First-principles data

[GGA-PBEsol] orthorhombic CoAgCu (No. 44): lattice parameter a = 2.626 Å, cell length b = 3.583 Å, lattice parameter c = 8.235 Å, mass per unit volume = 9.873 g/cm³, ⟨dNN⟩ = 2.557 Å, shortest bond length from Cu to its first coordination sphere = 2.522 Å
[PBE+D3(BJ)] Bi2TeSe (P3m1): lattice parameter a = 4.321 Å, lattice parameter c = 23.12 Å, mass per unit volume = 8.323 g/cm³, ⟨dNN⟩ = 3.016 Å, shortest bond length from Bi to its first coordination sphere = 2.897 Å, longest Bi–X distance (X = first-shell neighbor) = 3.363 Å
[PBE+U] monoclinic Hg4CoO5 (No. 12): lattice parameter a = 6.012 Å, cell length b = 3.395 Å, lattice parameter c = 15.60 Å, ∠(a, c) of the conventional cell = 98.10 °
[GGA-PBEsol] huanzalaite (MgWO4), +1.6% equibiaxial strain in (100): lattice parameter a = 4.621 Å, cell length b = 5.773 Å, lattice parameter c = 5.012 Å, mass per unit volume = 6.761 g/cm³, ⟨dNN⟩ = 1.888 Å, shortest bond length from W to its first coordination sphere = 1.807 Å [measured: MgWO4 (P2/c): a = 4.688 Å (single crystal, 293 K, single-crystal X-ray diffraction, on the paper's own axes); unstrained MgWO4 (P2/c): density = 6.89 g/cm³]
[PBE+D3(BJ)] Nb2S3Se (P3m1): lattice parameter a = 3.330 Å, lattice parameter c = 11.70 Å, mass per unit volume = 5.334 g/cm³, ⟨dNN⟩ = 2.485 Å
[GGA-PBE] orthorhombic ordered AuGa0.5Al1.5 (No. 47), 3 GPa: lattice parameter a = 3.651 Å, cell length b = 3.969 Å, lattice parameter c = 7.745 Å, mass per unit volume = 8.057 g/cm³, ⟨dNN⟩ = 2.671 Å, shortest bond length from Al to its first coordination sphere = 2.655 Å
[GGA-PBE] beta-HGaO2 (No. 31): lattice parameter a = 3.004 Å, cell length b = 4.393 Å, lattice parameter c = 4.995 Å, mass per unit volume = 5.175 g/cm³, ⟨dNN⟩ = 1.394 Å, minimum pair distance r_min around Ga sites = 1.964 Å [measured: HGaO2 (orthorhombic, Pnma): density = 5.23 g/cm³ (298 K)]
[rev-vdW-DF2] trigonal Nb2W2Se5Te3 (No. 156), -0.5% equibiaxial strain in (0001): lattice parameter a = 3.444 Å, lattice parameter c = 26.64 Å, mass per unit volume = 8.077 g/cm³, ⟨dNN⟩ = 2.623 Å, shortest bond length from W to its first coordination sphere = 2.560 Å, longest W–X distance (X = first-shell neighbor) = 2.735 Å
[GGA-PBEsol] monoclinic BeHg2Zn (No. 4), uniaxial strain ε = -0.5% along [001]: lattice parameter a = 4.714 Å, cell length b = 4.820 Å, lattice parameter c = 6.331 Å, mass per unit volume = 11.15 g/cm³, ⟨dNN⟩ = 2.431 Å, shortest bond length from Be to its first coordination sphere = 2.362 Å
[GGA-PBE] cubic V3Cr12Ni8B6 (No. 225): lattice parameter a = 10.64 Å
[PBE+D3(BJ)] trigonal In2PI (No. 156), 4.5 GPa: lattice parameter a = 3.973 Å, lattice parameter c = 22.29 Å, mass per unit volume = 6.335 g/cm³, ⟨dNN⟩ = 2.811 Å, shortest bond length from In to its first coordination sphere = 2.455 Å, longest In–X distance (X = first-shell neighbor) = 3.142 Å
[GGA-PBEsol] rhombohedral CsLaS2 (No. 166), +1% equibiaxial strain in (0001): lattice parameter a = 4.326 Å, lattice parameter c = 23.60 Å, mass per unit volume = 4.376 g/cm³, ⟨dNN⟩ = 3.051 Å, shortest bond length from Cs to its first coordination sphere = 3.504 Å, longest Cs–X distance (X = first-shell neighbor) = 3.504 Å [measured: unstrained CsLaS2 (α-NaFeO2 type, R-3m): a = 4.306, c = 24.08 Å (X-ray diffraction)]
[r²SCAN] monoclinic AlBNSb (No. 8): lattice parameter a = 16.79 Å, cell length b = 3.120 Å, lattice parameter c = 4.852 Å, mass per unit volume = 4.561 g/cm³, ⟨dNN⟩ = 1.866 Å, ∠(a, c) of the conventional cell = 95.85 °
[GGA-PBEsol] tetragonal Li2La2Ti3O10 (No. 139), 8 GPa: lattice parameter a = 3.815 Å, lattice parameter c = 24.82 Å, mass per unit volume = 5.472 g/cm³, ⟨dNN⟩ = 1.949 Å, shortest bond length from La to its first coordination sphere = 2.489 Å, longest La–X distance (X = first-shell neighbor) = 2.825 Å [measured: Li2La2Ti3O10 (I4/mmm) at ambient pressure: a = 3.83, c = 26.56 Å (powder X-ray diffraction)]
[GGA-PBE] rhombohedral BaMgSe2 (No. 166), 6 GPa: lattice parameter a = 4.150 Å, lattice parameter c = 20.55 Å, mass per unit volume = 5.194 g/cm³, ⟨dNN⟩ = 2.861 Å, shortest bond length from Ba to its first coordination sphere = 3.152 Å, longest Ba–X distance (X = first-shell neighbor) = 3.152 Å
[GGA-PBE] trigonal MgCdSSe (No. 156): lattice parameter a = 4.210 Å, lattice parameter c = 6.865 Å, mass per unit volume = 3.903 g/cm³, ⟨dNN⟩ = 2.554 Å, shortest bond length from Cd to its first coordination sphere = 2.567 Å, longest Cd–X distance (X = first-shell neighbor) = 2.638 Å
[GGA-PBE] gamma-TiAl (No. 123), 6 GPa: lattice parameter a = 2.780 Å, lattice parameter c = 3.999 Å, mass per unit volume = 4.022 g/cm³, ⟨dNN⟩ = 2.780 Å, shortest bond length from Ti to its first coordination sphere = 2.780 Å, longest Ti–X distance (X = first-shell neighbor) = 2.804 Å [measured: TiAl (tetragonal P4/mmm): a = 2.831, c = 4.067 Å (phase in multiphase Ta-doped Ti-Al alloy, XRD Rietveld refinement); TiAl (γ, P4/mmm) at ambient pressure: density = 3.7 g/cm³]
[rev-vdW-DF2] WMoS2Se2 (P-6m2), -2.4% biaxial strain in the (0001) plane: lattice parameter a = 3.154 Å, lattice parameter c = 12.89 Å, mass per unit volume = 7.499 g/cm³, ⟨dNN⟩ = 2.463 Å, shortest bond length from S to its first coordination sphere = 2.414 Å, longest S–X distance (X = first-shell neighbor) = 2.414 Å
[PBE+U] monoclinic MnCo3P4O16 (No. 6): lattice parameter a = 4.861 Å, cell length b = 5.959 Å, lattice parameter c = 9.706 Å, ∠(a, c) of the conventional cell = 90.30 °
[GGA-PBEsol] Cs2HfI6 (Fm-3m): lattice parameter a = 11.52 Å, mass per unit volume = 5.236 g/cm³, ⟨dNN⟩ = 3.105 Å, shortest bond length from Hf to its first coordination sphere = 2.828 Å, longest Hf–X distance (X = first-shell neighbor) = 2.828 Å [measured: a = 11.609 Å (K2PtCl6 type)]
[rev-vdW-DF2] HfPtS4 (P2/m), +1.2% biaxial strain in the (100) plane: lattice parameter a = 5.676 Å, cell length b = 3.651 Å, lattice parameter c = 5.981 Å, mass per unit volume = 6.727 g/cm³, ⟨dNN⟩ = 2.458 Å, shortest bond length from Pt to its first coordination sphere = 2.433 Å
[GGA-PBE] rhombohedral Hf5CN4 (No. 166), +3% equibiaxial strain in (0001): lattice parameter a = 3.321 Å, lattice parameter c = 38.64 Å, mass per unit volume = 12.96 g/cm³, ⟨dNN⟩ = 2.296 Å, shortest bond length from Hf to its first coordination sphere = 2.288 Å, longest Hf–X distance (X = first-shell neighbor) = 2.356 Å
[PBE+D3(BJ)] GaNbS4 (P2/m): lattice parameter a = 5.515 Å, cell length b = 3.422 Å, lattice parameter c = 6.180 Å, mass per unit volume = 4.146 g/cm³, ⟨dNN⟩ = 2.413 Å, ∠(a, c) of the conventional cell = 92.60 °
[GGA-PBE] Ge3Si3N8 (R-3m), +0.5% biaxial strain in the (0001) plane: lattice parameter a = 5.733 Å, lattice parameter c = 13.95 Å, mass per unit volume = 5.199 g/cm³, ⟨dNN⟩ = 1.859 Å, shortest bond length from N to its first coordination sphere = 1.791 Å, longest N–X distance (X = first-shell neighbor) = 2.007 Å